[optB86b-vdW] cadmium cyanamide [R-3m], -1.5% uniaxial strain parallel to [11-20]: volume per atom = 13.2 A^3/atom; vs expt.: unstrained CdCN2 (R-3m): volume 13.10 Å³/atom (diffraction)
[PBEsol] KVOBr3Cl [P1]: volume per atom = 25.5 A^3/atom
[PBEsol] Cd3WN4 (cadmium tungsten nitride) [I-42m]: volume per atom = 15.0 A^3/atom
[HSE06] In3AlAs3Sb [Pmm2]: volume per atom = 28.4 A^3/atom